[MACE-MPA-0 (machine-learned potential)] Li2BiNbO6 (space group R3) (remark: without LO-TO splitting): highest optical phonon frequency at Γ = 712 cm-1
[DFT-PBE] YBiAl2O6 (space group I-42m): volume = 11 A^3/atom
[DFT (r2SCAN)] PbCu2S2 (space group I4/mmm): volume = 18 A^3/atom
[hybrid DFT (HSE06)] ZrSn3S8, two-dimensional crystal, biaxial in-plane strain ε = -2.4%: valence band maximum below the vacuum level = 7.1 eV
[rigid-ion Morse (force field)] MgZn5O6 (space group R3), at 4 GPa: volume = 11 A^3/atom
[PET-MAD-S 1.6 (machine-learned potential)] Ge2Si (space group I-4m2), -1% isotropic strain within the (110) plane (remark: without LO-TO splitting): highest optical phonon frequency at Γ = 403 cm-1
[DFT-PBEsol] SbInNi2O6 (space group R3), +1% isotropic strain within the (0001) plane: volume = 11 A^3/atom
[DFT-PBE] silica (space group P6422), -0.8% isotropic strain within the (0001) plane: effective mass of electrons = 0.53 m₀; vs expt.: SiO2 (amorphous): electron mass = 0.5 m_e (film, tunnelling effective mass, thermally grown thin oxide, Fowler-Nordheim tunnelling)
[MACE-MPA-0 (machine-learned potential)] CaTaFe4 (space group F-43m), +2% isotropic strain within the (001) plane: strain-induced change in total energy = 5.341 meV per atom, mean biaxial stress (tension positive) = 2.824 GPa
[DFT (r2SCAN)] LiAuTe (space group Fddd): effective mass of electrons = 0.37 m₀
[DFT-PBEsol] cubic BTO: effective mass of electrons = 0.56 m₀; vs expt.: BaTiO3 (phase not stated): electron mass = 10 m_e (smallest effective mass, slightly oxygen-deficient)
[DFT-PBE] ScInAl2O6 (space group P-3m1): effective mass of electrons = 0.44 m₀
[PBEsol+U] Mn2AlO4 (space group Imma): magnetic moment = 0.0 μB per atom
[DFT-PBEsol] layered perovskite Sr2MoO4 (space group I4/mmm), -1.2% uniaxial deformation along [110]: N(E) within ~0.2 eV of EF = 0.340 states/eV per atom, strain-induced change in total energy = 1.096 meV per atom, σ (uniaxial, tension positive) = -2.071 GPa
[DFT-PBE] Si8CGe7 (space group Amm2), -2% uniaxial strain along [100]: N(E) within ~0.4 eV of EF = 0.060 states/eV per atom
[GW (G0W0 from PBE)] tetragonal SiS2 (space group I-42d), +1.5% biaxial strain in the (001) plane: calculated E_gap = 4.2 eV
[GW (G0W0 from PBE)] In4Se3S (space group P3m1): calculated E_gap = 1.1 eV
[DFT (r2SCAN)] Au2ZnGeS4 (space group I-42m), at 4.5 GPa (remark: doubtful: the gap is so narrow that the bands may be crossed or inverted): calculated smallest valence-to-conduction band gap at the same k-point = 0.108 eV
[DFT-PBE] CoAgNi2 (space group P6/mmm), with the lattice vectors of CoAgCu2: mean nearest-neighbour distance = 2.485 Å, average distance from the Ni site to its first coordination shell = 2.688 Å
[DFT (r2SCAN)] NaGaTe2 (space group I-42d): volume = 34 A^3/atom
[MACE-MPA-0 (machine-learned potential)] FeCoPd (space group P3m1): volume = 13 A^3/atom
[MACE-MPA-0 (machine-learned potential)] HgInAlTe4 (space group I-4), -1.2% uniaxial deformation along [110]: volume = 35 A^3/atom
[MACE-MPA-0+D3(BJ) (machine-learned potential)] Zn4GeSiO8 (space group I-4), +2% uniaxial deformation along [110]: volume = 12 A^3/atom
[PBE0@PBE] orthorhombic zinc germanium nitride (space group Pna21): calculated smallest valence-to-conduction band gap at the same k-point = 3.681 eV; vs expt.: band gap = 3.2 eV (powder, diffuse reflectance at room temperature)
[PET-OMat-S+D3(BJ) (machine-learned potential)] Ba2ZrTiO6 (space group P4/mmm), -1.5% strain along the [001] axis, no transverse cell relaxation: strain-induced change in total energy = 3.083 meV per atom, σ (uniaxial, tension positive) = -4.867 GPa
[DFT-PBE] CdMnO2 (space group R3m), with the lattice vectors of CdZnO2: mean nearest-neighbour distance = 2.054 Å, mean Mn-site bond distance (CN = 4) = 2.034 Å
[Stillinger-Weber (force field)] Hg2SSe (space group P-4m2): lowest zone-center optical phonon frequency (negative if imaginary) = 69.81 cm-1
[PBEsol+D3(BJ)] MgZnSe2 (space group P3m1), +1.6% biaxial strain in the (0001) plane, other dimensions held: lowest zone-center optical phonon frequency (negative if imaginary) = 54.43 cm-1
[DFT-PBEsol] InAl3P2As2 (space group Pmm2): lowest zone-center optical phonon frequency (negative if imaginary) = 59.76 cm-1
[DFT (LDA)] tetragonal PTO (space group P4mm), +0.8% isotropic strain within the (110) plane (remark: doubtful): effective mass of electrons = 0.73 m₀
[DFT (r2SCAN)] NbMo2ReS8 (space group P-6m2), -1% biaxial strain in the (0001) plane: magnetic moment = 0.0 μB per atom
[DFT-PBEsol] Sr2TiMnO6 (space group P4/mmm), -1.6% biaxial strain in the (001) plane (remark: not the ground state): magnetic moment = 0.3 μB per atom